Simulation summary

With revPBE+D3, we obtain for lanthanum calcium oxoborate in #8 an enthalpy of formation of -2.98 eV atom⁻¹. Calculations on ZnCo2O4 in Fd-3m with PBEsol, harmonic, on the crystal relaxed again in that yield a maximum phonon frequency at Γ with the non-analytical term correction of 698 cm⁻¹. Calculations on barium manganese trioxide in #186 with revPBE (remark: the highest polar mode's) yield a TO(Γ) frequency of 634 cm⁻¹. With vdW-DF3-opt2, we obtain for Ag2In2GeSe6 in Cc a volume per atom of 26.2 Å³/atom. When it is measured, the volume is 25.76 Å³/atom (diffraction). With OFR2, we obtain for V2GeC in P63/mmc an elastic stiffness coefficient c33 of 306 GPa, an elastic stiffness coefficient c44 of 166 GPa and an elastic stiffness coefficient c66 of 82.1 GPa. Calculations on layered VLiO2 with r2SCAN0 yield a Θ_D of 723 K. With PBE+D3, we obtain for lanthanum zirconium oxide pyrochlore a lattice parameter along the a axis of 10.794 Å. Measurements on it find a = 10.868 Å (pyrochlore, powder, XRD Rietveld refinement). Calculations on stibnite diantimony trisulfide with LAK yield a lattice parameter along the a axis of 11.987 Å, a unit cell dimension b of 3.892 Å and a c lattice constant of 11.942 Å. As measured, it has a = 11.305, b = 3.836, c = 11.223 Å (225 K, diffraction, on the paper's own axes). With r2SCAN+D3, we obtain for zinc-blende GaN in F-43m an enthalpy of formation of -0.69 eV atom⁻¹. Experimentally, GaN (P63mc) has a formation enthalpy of -160 kJ/mol. With DFT (LDA), we obtain for caesium hexafluorohafnate in #164 (remark: without LO-TO splitting) an ω_max(Γ) of 591 cm⁻¹. Calculations on K2S in Fm-3m with PBE0 yield a calculated VBM–CBM gap of 4.00 eV. With G₀W₀@PBE, we obtain for antifluorite disodium selenide (r2SCAN+rVV10 optimized structure) a calculated lowest direct bandgap of 3.84 eV. Calculations on fcc iridium with vdW-DF2 yield a net magnetic moment μ of 0.00 μB/atom. With PBE0, we obtain for BiRbGeS4 in #14 a volume per atom of 29.1 Å³/atom. Experiment gives it a volume of 27.41 Å³/atom (153 K, diffraction). Calculations on NaAsSe2 in Pbca with r2SCAN+D3 yield a calculated VBM–CBM gap of 1.27 eV. Measurements on NaAsSe2 (Pc) find a band gap of 1.75 eV (powder, optical absorption edge). Calculations on olivine cadmium orthogermanate with DFT (LDA) yield an enthalpy of formation of -1.61 eV atom⁻¹.